DFT results

- TlRbCs3Br5 in No. 1: HSE06 shear sound speed (polycrystalline) 1.182 km/s, Debye temperature from elastic constants 109.4 K
- WCdBa2O6 in No. 87, 4 GPa: N12-SX volume 14 Å3/atom
- TiHf3Se5Te3 in No. 156, 4 GPa: LDA electronic density of states near the Fermi level (within about 0.4 eV) 0.323 states/eV per atom
- AlB4N5 in Imm2, at 3 GPa: TPSS theoretical lowest direct band-gap energy E_dir 3.342 eV
- ZnBe2 in No. 227: PET-OMat-S (machine-learned potential) lowest q = 0 optical phonon frequency ν_opt (minus sign if imaginary) 165.6 1/cm
- ScAlN2 in R3m: PET-MAD-S 1.6 (machine-learned potential) volume 12 Å3/atom
- Al2BP3 in No. 156, uniaxially strained by +1% along [0001]: evGW0@r²SCAN theoretical energy band gap 1.9 eV
- SiSe2 in No. 72, 2 GPa: TASK theoretical lowest direct band-gap energy E_dir 3.133 eV
- Sc2CaO4 in No. 11: r2SCAN theoretical energy band gap 4.4 eV
- InTlSr2BrCl5 in No. 1: LDA (remark: doubtful: it includes the strain energy of another functional's geometry) formation energy referenced to the R3 phases of Sr2TlInBr6 and Sr2TlInCl6 0.450 meV atom⁻¹
- K2TiRuO6 in Fm-3m: HSE06 E_f -1.7 eV/atom
- In2AuPd in No. 164: rSCAN E_f -0.4 eV/atom
- Rh2CuSn in I4/mmm: PET-OMat-S (machine-learned potential) volume 15 Å3/atom [expt.: Rh2CuSn (Fm-3m): volume = 14.51 Å³/atom (diffraction)]
- V2TiZrN4 in No. 47: SevenNet-l3i5 (machine-learned potential) (remark: without LO-TO splitting) maximum zone-center phonon frequency (no LO-TO splitting) 547 1/cm
- AlMo3 in No. 71: r2SCAN electron-phonon resistivity at 300 K 30 micro-ohm cm [expt.: AlMo3 (Pm-3n): resistivity = 45.9 μΩ cm (293 K)]
- BAl6P6As in No. 160: PET-OMAD-S (machine-learned potential) (remark: without LO-TO splitting) maximum zone-center phonon frequency (no LO-TO splitting) 699 1/cm